Simulation summary

Task: estimate the r2SCAN meta-GGA result for Sn in Si(001) at +4% strain under F at Δμ = −0.45 eV.
Answer: surface energy 1.15 J/m², clearing potential -0.697 eV, distance to a phase boundary 0.21 eV and segregation energy -0.188 eV

Task: estimate the Quantum ESPRESSO (PBE, charged gate) result for H|Si4|Cl at +1% strain with 24.5×10¹² holes per cm².
Answer: Stark shift of the gap -77 meV

Q: What does r2SCAN+rVV10 give for Cs3HF2 (I4/mmm, no. 139)?
A: The magnetic moment is 0.00 μB/atom.

Task: estimate the Quantum ESPRESSO (PBE, equivalent core) result for Cl–Si–O–Si(NH)–NH2 dimers.
Answer: O 1s shift -0.37 eV and Si 2p shift of the left atom 1.75 eV

Task: estimate the r2SCAN meta-GGA result for SiO2: α-quartz with 1 B, 2 O and 1 H added, structure e8d3cc.
Answer: energy from the start -0.46 eV

Q: What does r2SCAN+D4 give for GeS (P2_1/c, no. 14)?
A: The volume is 21.6 Å³/atom.
In the lab, GeS (Pnma) shows a volume of 20.48 Å³/atom (diffraction).

Task: estimate the VASP (PBEsol) result for Si, doped with 10^18.8 cm⁻³ Ga, grown at 950 °C.
Answer: log10 of the holes per cm³ 18.80, acceptor level 0.0362 eV, log10 of the compensating charge per cm³ 12.37 and supersaturation -0.324 eV

Q: What does r2SCAN+rVV10 give for Ba2TeCl2 (P-3m1)?
A: The formation energy is -2.65 eV/atom.